Calculated properties

* La(ClO2)(SO4) [P-1], no spin: r2SCAN+rVV10 calculated E_gap 3.01 eV
* monoclinic S3V [P21/m]: r2SCAN+rVV10 calculated E_gap 0.46 eV
* orthorhombic BaMnS5Sc2 [Amm2]: r2SCAN meta-GGA calculated E_gap 1.60 eV
* Ba3YInSb4 [P212121]: HSE06 hybrid DFT calculated E_gap 1.51 eV
* WMo2N3 [P-62m]: r2SCAN meta-GGA calculated E_gap 0.00 eV
* Ag2NbO3 [Pma2]: r2SCAN+rVV10 calculated E_gap 0.00 eV
* tetragonal InZr [P4/mmm]: r2SCAN meta-GGA calculated E_gap 0.00 eV
* monoclinic Al2BeN4Si [Pc]: r2SCAN meta-GGA calculated E_gap 5.75 eV
* monoclinic As3Pd5 [P21/m]: r2SCAN+rVV10 calculated E_gap 0.00 eV; vs experiment: As3Pd5 (phase not stated): band gap 0 eV (a metal, no gap)
* perovskite CaMnO3 [Pnma]: HSE06 hybrid DFT calculated E_gap 2.59 eV; vs experiment: optical gap 1.55 eV (at room temperature, from the onset of optical conductivity)
* monoclinic GeSe [Pm]: optB86b-vdW calculated E_gap 0.15 eV; vs experiment: GeSe (orthorhombic, Pnma): band gap 1.16 eV
* Ca4SnO5 [C2/m]: r2SCAN meta-GGA calculated E_gap 0.00 eV
* monoclinic O5Ru2Zn [Cc]: r2SCAN meta-GGA calculated E_gap 0.35 eV
* monoclinic Cs4S5W [P21/m]: DD-RSH-CAM with spin-orbit coupling calculated E_gap 2.47 eV
* CuGa3O6 [P2/m]: r2SCAN meta-GGA calculated E_gap 0.00 eV
* orthorhombic HgO7SrTa2 [Imma]: HSE06 hybrid DFT calculated E_gap 3.87 eV
* tetragonal Be3P2 [I-42d]: r2SCAN+rVV10 calculated E_gap 1.09 eV
* Ni2ZrS4 [P4122]: r2SCAN+rVV10 calculated E_gap 0.00 eV
* monoclinic FeInO5Pt [Cm]: r2SCAN+U calculated E_gap 1.71 eV
* NiFe2O4 [P4122]: r2SCANh calculated E_gap 2.44 eV
* rhombohedral MgMo2O7 [R-3]: HSE06 hybrid DFT calculated E_gap 5.42 eV
* triclinic P2S7 [P-1]: HSE06 hybrid DFT calculated E_gap 2.73 eV
* AcThPO2 [P3m1]: HSE06 hybrid DFT calculated E_gap 2.17 eV
* orthorhombic O5SrY2Zn [Pna21]: r2SCAN+rVV10 calculated E_gap 3.65 eV
* AgBe2AlS4 [Pc]: r2SCANh calculated E_gap 4.16 eV
* MgSb2S4 [C2/m]: HSE06 hybrid DFT calculated E_gap 2.15 eV
* HfZr2O6 [P21/c]: r2SCAN meta-GGA calculated E_gap 4.19 eV
* cubic Br6Cs2ErIn [Fm-3m]: HSE06 hybrid DFT (remark: 4f levels left out) calculated E_gap 3.50 eV
* Nb5Mn4Pd [C2/m]: DFT (PBEsol) calculated E_gap 0.00 eV
* monoclinic IrMg3O5 [C2/m], spin-restricted: r2SCAN meta-GGA calculated E_gap 0.31 eV
* rhombohedral AsLi2S4Sc3 [R-3m]: HSE06 hybrid DFT calculated E_gap 0.58 eV
* BaGd2O4 [Pnma]: HSE06 hybrid DFT calculated E_gap 4.68 eV